Within WC, cubic BaLaFe2O6 (Fm-3m) is found to have a near-Fermi-level density of states (DOS, window half-width ≈ 0.2 eV) of 0.315 states/eV per atom, a spin polarisation near the Fermi level of -41.58 % and a maximum site-projected spin moment of 2.891 Bohr magnetons.
diamond cubic Si (Fd-3m) was studied in GW (G₀W₀@LDA), where its computed bandgap energy equals 1.18 eV. Experiment gives it a band gap of 1.12 eV (diamond cubic, 300 K, absorptance spectroscopy with Tauc analysis).
Ta3NbP4 (Pmm2) was studied in GGA-PBE, where its formation energy equals -0.98 eV per atom.
Within PET-OMat-S (machine-learned potential), TaNb3C2N2 (Cm) (-2% uniaxial strain along [010]) is found to have a mean atomic volume of 13.0 Å^3/atom.
Within GGA-PBEsol, tetragonal Sr2ZrSnO6 (P4mm) is found to have a relative energy E_rel (reference: Amm2 structure) of 0.27 meV/atom.
Li2Zn4PtNi (R-3m) was studied in PET-OMat-S (machine-learned potential), where its formation energy equals -0.41 eV per atom.
rhombohedral ordered In0.5Al0.5N (R3m) was studied in PBE+D3, where its mean atomic volume equals 13.2 Å^3/atom.
Within SCAN, orthorhombic Zr4CN3 (Cmmm) is found to have a near-Fermi-level density of states (DOS, window half-width ≈ 0.2 eV) of 0.276 states/eV per atom.
Within GGA-PBE, In2Al5PAs6 (Cm) (+3.6% shear strain between [100] and [010]) is found to have an electron effective mass m* of 0.08 m_0.
monoclinic HfTi3VN5 (Cm) ((100)-plane biaxial strain: +2%) was studied in MACE-MPA-0 (machine-learned potential), where its E_strain equals 10.77 meV/atom and its mean in-plane stress σ_∥ (positive = tensile) equals 8.514 GPa.
orthorhombic KAuTe5 (Ibam) was studied in GGA-PBE, where its computed bandgap energy equals 0.45 eV.
Within LAK, CsCl-type MgPd (Pm-3m) (under uniaxial strain of +3% in the [001] direction) is found to have a mean atomic volume of 16.4 Å^3/atom. Experimentally, unstrained MgPd (Pm-3m) has a volume of 15.78 Å³/atom (diffraction).